Simulation summary

anti-CdCl2-type cesium oxide
functional: r2SCAN
volume: 34 Å³ per atom
experimental value: volume = 33.10 Å³/atom (diffraction)

HfTaSi4 (space group Pmma)
functional: LDA
volume: 15 Å³ per atom